Simulation summary

Within HSE06, Ba3In2P4 (C2/c, monoclinic) is found to have a calculated least direct gap of 1.84 eV and a density of 4.68 g/cm³. Co3Sb2O6 (P-1) was studied in r²SCAN+U (remark: the magnetic order is undecided), where its magnetic moment equals 0.27 μB per atom. Li3YBr6 (C2/m) was studied in r²SCAN+rVV10, where its magnetic moment equals 0.00 μB per atom. Within r²SCAN+U, Na2Cr3Si2O8 (P4, tetragonal) is found to have a volume of 12.2 Å³ per atom. FrFeF3 (C2/c, monoclinic) was studied in r²SCAN+U, where its formation energy equals -2.69 eV per atom. Within r²SCAN, YBeC (P63/mmc) is found to have a volume of 12.2 Å³ per atom. Within r²SCAN+rVV10, Tl2SeO3 (Cm, monoclinic) is found to have a calculated band gap of 3.20 eV. Within r²SCAN+U, Tl2CuMnCl6 (Cmcm, orthorhombic) is found to have a volume of 23.9 Å³ per atom. Within PBE, Th3Rh3Bi4 (I-43d, cubic) is found to have a formation energy of -0.72 eV per atom. Within r²SCANh, CuAl2AsN4 (I-4, tetragonal) is found to have a calculated least direct gap of 2.67 eV and a density of 4.88 g/cm³. Within r²SCAN+rVV10, Ba2Cd3Al (Pmc21, orthorhombic) is found to have an energy above competing phases of 25 meV/atom and a states at Fermi level of 0.74 per eV per atom. CoOs2Ir5 (P4/nmm, tetragonal) was studied in r²SCAN, where its density equals 21.00 g/cm³, its cohesive energy equals 7.04 eV/atom and its states at Fermi level equals 0.80 per eV per atom. K4TlI5 (C2/m, monoclinic) was studied in PBE, where its density equals 3.58 g/cm³, its energy above competing phases equals 0 meV/atom and its cohesive energy equals 2.54 eV/atom. Cs4BSe2I3 (C2/m, monoclinic) was studied in HSE06, where its calculated least direct gap equals 4.54 eV. Within HSEsol, NaSrAs (P-62m, hexagonal) is found to have a volume of 26.4 Å³ per atom. As measured, it has a volume of 27.04 Å³/atom (diffraction). LaIrSi3 (I4mm, tetragonal) (compare: mixture) was studied in PBE, where its volume in PBE equals 18.29 Å³ per atom and its formation energy in PBE equals -0.853 eV per atom. Measurements on it find a volume of 18.04 Å³/atom (diffraction). Within r²SCAN, Li4VO4F (I-4) is found to have a density of 2.58 g/cm³ and a cohesive energy of 4.98 eV/atom. KCuMnF6 (C2/c, monoclinic) was studied in r²SCAN+U, where its formation energy equals -2.56 eV per atom. Within r²SCAN, ZrIrP (P-62m, hexagonal) is found to have a largest atomic moment of 0.05 μB, a magnetisation of 0.02 T, a size of the spin polarisation at Fermi level of 25 % and a lead of parallel spins over the best other order of 0.0 meV per magnetic atom. CaSn2P2 (P63/mmc, hexagonal) was studied in r²SCAN, where its formation energy equals -0.56 eV per atom. Fe2H (Pnnm, orthorhombic) was studied in PBE, where its volume equals 8.0 Å³ per atom. Within r²SCAN, ordered Sc0.25Ga0.75N (Pm-3m, cubic) is found to have a density of 6.45 g/cm³, an energy above competing phases of 439 meV/atom and a cohesive energy of 4.56 eV/atom. Within HSE06, Ti2FeNiSb2 (R3m, rhombohedral) is found to have a calculated least direct gap of 1.68 eV. Within r²SCAN+U, Cs2FeVF6 (C2, monoclinic) is found to have a largest atomic moment of 3.41 μB, a magnetisation of 0.00 T and a lead of parallel spins over the best other order of -52 meV per magnetic atom.